{"formula": "ZnSiN2", "sg": "P3m1", "case": "-1% biaxial strain in the (0001) plane", "xc": "HSE06@PBE", "computed minimum vertical band gap [eV]": 2.322}
{"formula": "AlB2-type TaB2", "lab value": "shear modulus = 228 GPa (powder), Young's modulus = 550 GPa", "xc": "PET-OMAD-S (machine-learned potential)", "VRH shear modulus G [GPa]": 182.0, "Young's modulus (Voigt–Reuss–Hill average) [GPa]": 445.2, "second-order elastic constant C11 [GPa]": 521.4, "second-order elastic constant C12 [GPa]": 123.1, "second-order elastic constant C13 [GPa]": 190.3, "second-order elastic constant C33 [GPa]": 372.9}